First-principles data

compound	symmetry	theory	result	experiment
wurtzite CdSe	P6$_3$mc	HSEsol	ΔE$_f$ -0.73 eV/atom	formation enthalpy = -144.8 kJ/mol
Na$_5$IO$_6$	C2/m	PBE	volume 12.9 A^3/atom	-
Eu$_6$Pb$_2$NF	Fm-3m	r2SCAN	volume 26.4 A^3/atom	-
AuTl2	I4/mcm	r2SCAN	volume 25.6 A^3/atom	volume = 24.60 Å³/atom (diffraction)
V2FeP3	R-3c	r2SCAN	total magnetic moment per atom 0.00 μ_B/atom	-
rock-salt HgS	Fm-3m	PBE	total magnetic moment per atom 0.00 μ_B/atom	-
BaAgTeF	P4/nmm	DD-r2SCANH with spin-orbit coupling	offset of the lowest direct gap above the band gap computed with DD-r²SCANH 0.00 eV	-
iron cobalt phosphide Fe$_3$CoP$_2$	P2$_1$/m	r2SCAN	ΔE$_f$ -0.37 eV/atom	-